compound  space group  case  experiment  theory  result
In2Al4As3Sb3  No. 8  Ga substitutional on Al (Ga_Al) (site 1 of 4), dopant: Ga, 12.5%  -  HSE06  lattice constant a 22.25 Å; lattice constant b 4.281 Å; c-axis length 7.424 Å; mean dopant-site bond length (CN = 4) 2.575 Å; relative change in mean atomic volume -0.023 %
Ga4Al4NP7  P1  Cd substituting for Ga (site 1 of 4), 1 in 8  -  r2SCAN  lattice constant a 3.801 Å; lattice constant b 6.536 Å; c-axis length 12.65 Å; mean dopant-site bond length (CN = 4) 2.496 Å; relative change in mean atomic volume 1.324 %
ordered Mg0.5Cd0.25Zn0.25S  No. 121  Ga substitutional on Cd (Ga_Cd), on 1 of 4 sublattice sites  -  r2SCAN  lattice constant a 5.672 Å; c-axis length 11.15 Å; mean dopant-site bond length (CN = 4) 2.491 Å; relative change in mean atomic volume -0.231 %
NiAs-type IrSb  -  -  a = 3.978, c = 5.521 Å  r2SCAN  lattice constant a 4.027 Å; c-axis length 5.566 Å
Zr3TiS8  -  As substituting for S (next to 1 Ti and 2 Zr) in a sheet, 1 in 24  -  r2SCAN  lattice constant a 7.248 Å; thickness t measured between outermost atomic centres 3.105 Å; mean dopant-site bond length (CN = 3) 2.658 Å; relative variation of the area per atom -0.389 %
ordered ZnS0.5Te0.5  No. 156  Sb substitutional on Zn (Sb_Zn) (site 1 of 8), on 1 of 24 sublattice sites  -  r2SCAN  lattice constant a 4.060 Å; c-axis length 27.22 Å; mean dopant-site bond length (CN = 4) 2.960 Å; relative change in mean atomic volume 1.369 %
ordered W0.6Mo0.4Ge0.4Si1.6  No. 12  In substitutional on Ge (In_Ge), on 1 of 6 sublattice sites  -  r2SCAN  lattice constant a 7.936 Å; lattice constant b 4.581 Å; c-axis length 12.11 Å; mean dopant-site bond length (CN = 10) 2.706 Å; relative change in mean atomic volume 1.094 %
Sc2MoGa5  No. 107  -  -  r2SCAN  lattice constant a 6.183 Å; c-axis length 6.949 Å
MnCo3Ga4  P4/mmm  -  -  PBEsol  lattice constant a 2.788 Å; c-axis length 12.12 Å; crystallographic density Dx 9.001 g/cc; mean NN distance 2.470 Å; smallest interatomic separation 2.448 Å
In5AlAs4Sb2  No. 1  -  -  r2SCAN  lattice constant a 4.379 Å; lattice constant b 7.188 Å; c-axis length 11.52 Å
hafnium silicate (HfSiO4)  No. 141  Ru substitutional on Hf (Ru_Hf), on 1 of 8 sublattice sites  -  r2SCAN  lattice constant a 6.548 Å; c-axis length 6.005 Å; mean dopant-site bond length (CN = 8) 2.213 Å; relative change in mean atomic volume -0.470 %
Nb3Al2C  No. 213  -  -  r2SCAN  lattice constant a 7.092 Å
ZrPd6Si4  P-6m2  Pt substituting for Pd (11-fold site), 1 in 36  -  r2SCAN  lattice constant a 7.125 Å; c-axis length 3.737 Å; mean dopant-site bond length (CN = 11) 2.717 Å; relative change in mean atomic volume 0.044 %
NbAs2  C2/m  Bi substituting for As (8-fold site), 1 in 24  -  r2SCAN  lattice constant a 9.441 Å; lattice constant b 3.439 Å; c-axis length 7.876 Å; mean dopant-site bond length (CN = 8) 2.955 Å; relative change in mean atomic volume 1.466 %
BaGe2P2  No. 105  Sr substitutional on Ba (Sr_Ba) (14-fold site), on 1 of 8 sublattice sites  -  r2SCAN  lattice constant a 7.648 Å; c-axis length 8.517 Å; mean dopant-site bond length (CN = 14) 3.562 Å; relative change in mean atomic volume -0.583 %
LiBr  F-43m  Te substituting for Br, 1 in 27  -  r2SCAN  lattice constant a 5.871 Å; mean dopant-site bond length (CN = 4) 2.762 Å; relative change in mean atomic volume 1.234 %
palladium ditelluride (PdTe2)  No. 205  Cl substitutional on Te (Cl_Te), on 1 of 16 sublattice sites  -  r2SCAN  lattice constant a 6.648 Å; mean dopant-site bond length (CN = 4) 2.897 Å; relative change in mean atomic volume -0.243 %
gamma-Ba4Ta2O9  No. 176  Bi substitutional on Ba (Bi_Ba) (site 3 of 3), on 1 of 8 sublattice sites  -  r2SCAN  lattice constant a 6.088 Å; c-axis length 16.56 Å; mean dopant-site bond length (CN = 6) 2.675 Å; relative change in mean atomic volume -0.167 %
Ag3Cu2  R-3m  Fe substituting for Cu (next to 3 Ag and 9 Cu), 1 in 16  -  r2SCAN  lattice constant a 2.809 Å; c-axis length 66.52 Å; mean dopant-site bond length (CN = 12) 2.715 Å; relative change in mean atomic volume 0.297 %
BaTa2As2O11  No. 166  Ge substitutional on As (Ge_As), dopant: Ge, 12.5%  -  r2SCAN  lattice constant a 5.470 Å; c-axis length 28.84 Å; relative change in mean atomic volume 0.122 %
CrIr7  No. 225  Pd substitutional on Ir (Pd_Ir) (next to 12 Ir), on 1 of 28 sublattice sites  -  PBEsol  lattice constant a 7.614 Å; mean dopant-site bond length (CN = 12) 2.713 Å; relative change in mean atomic volume 0.046 %
Hf2Bi  I4/mmm  -  -  r2SCAN  lattice constant a 4.305 Å; c-axis length 15.19 Å; crystallographic density Dx 13.35 g/cc; mean NN distance 3.004 Å; average distance from Hf to its 4 nearest neighbors 3.038 Å
Mo  Im-3m  Pd substituting for Mo, 1 in 32  -  r2SCAN  lattice constant a 3.149 Å; mean dopant-site bond length (CN = 8) 2.783 Å; relative change in mean atomic volume -0.140 %
MgSc2MoO6  No. 146  -  -  r2SCAN  lattice constant a 5.260 Å; c-axis length 14.09 Å